Computed values

We ran hybrid DFT (HSE06) on K3RuO3 (P42/mnm) and found that its computed VBM–CBM gap is 3.1 eV.
We ran hybrid DFT (HSE06) on rhombohedral Co3IrS8Zn2 (R-3m, no. 166) and found that its computed VBM–CBM gap is 1.8 eV.
We ran HSE06+D3 on monoclinic Cd4GeTe6 (Cc, no. 9) and found that its computed VBM–CBM gap is 0.7 eV.
When tetragonal H4O4OsTh3 (P4/mmm, no. 123) is calculated with hybrid DFT (HSE06), the computed VBM–CBM gap is 0.0 eV.
We ran DFT (r2SCAN) on tetragonal Ag2N2SeTeTh2 (P4mm, no. 99) and found that its computed VBM–CBM gap is 1.3 eV.
When Sn3Si3Bi (P3m1) is calculated with DFT (r2SCAN) (remark: without spin-orbit coupling), the computed VBM–CBM gap is 0.1 eV.
We ran hybrid DFT (HSE06) on tetragonal Ag2BaSe2 (I4_1/amd, no. 141) and found that its computed VBM–CBM gap is 2.8 eV.
We ran hybrid DFT (HSE06) on MnAs2O4 (P42/mbc) and found that its computed VBM–CBM gap is 3.2 eV.
When BaGe2NbN5 (P21/c) is calculated with r2SCAN+rVV10, the computed VBM–CBM gap is 3.1 eV.
When cubic potassium monoxide (Fd-3m, no. 227) is calculated with DD-RSH-CAM, the computed VBM–CBM gap is 2.3 eV.
We ran DFT (r2SCAN) on trigonal Al4C3Mo (P3m1, no. 156) and found that its computed VBM–CBM gap is 0.0 eV.
When monoclinic BaS5SrY2 (C2/m, no. 12) is calculated with DFT (r2SCAN), the computed VBM–CBM gap is 0.9 eV.
We ran DFT (r2SCAN) on Ba3O2(O2) (Pnnm) and found that its computed VBM–CBM gap is 2.9 eV.
We ran r2SCAN+U on monoclinic Fe4Mg3MnMo4O16 (C2/m, no. 12) and found that its computed VBM–CBM gap is 1.7 eV.
We ran GW (G₀W₀@HSE06) on Mg2GaSbN4 (Pmn21) and found that its computed VBM–CBM gap is 3.3 eV.
When ZnOs2O6 (P42/mnm) is calculated with hybrid DFT (HSE06), the computed VBM–CBM gap is 1.5 eV.
When orthorhombic FeO4Ru (Cmmm, no. 65) is calculated with hybrid DFT (HSE06), the computed VBM–CBM gap is 0.6 eV.
When rhombohedral HgInSb2 (R-3m, no. 166) is calculated with r2SCAN+rVV10, the computed VBM–CBM gap is 0.0 eV.
We ran hybrid DFT (HSE06) on orthorhombic Be10O16Si3 (Pmn2_1, no. 31) and found that its computed VBM–CBM gap is 8.3 eV.
When orthorhombic CuHfO5Sn (P2_12_12_1, no. 19) is calculated with r2SCAN+rVV10, the computed VBM–CBM gap is 1.5 eV.
Experiment gives SiO2 (hexagonal, P3121) a band gap of 8.9 eV (direct). When SiO2 (P2) is calculated with hybrid DFT (HSE06), the computed VBM–CBM gap is 7.6 eV.
When SrScO (Cmcm) is calculated with DFT (PBEsol), the computed VBM–CBM gap is 0.0 eV.
Measurements on CsCuHfS3 (Cmcm) find a band gap of 1.7 eV (powder, diffuse reflectance). We ran hybrid DFT (HSE06) on orthorhombic CsCuHfS3 (Pnma, no. 62) and found that its computed VBM–CBM gap is 1.5 eV.
We ran r2SCAN+U+rVV10 on monoclinic BiF6Mn (P2_1, no. 4) and found that its computed VBM–CBM gap is 1.9 eV.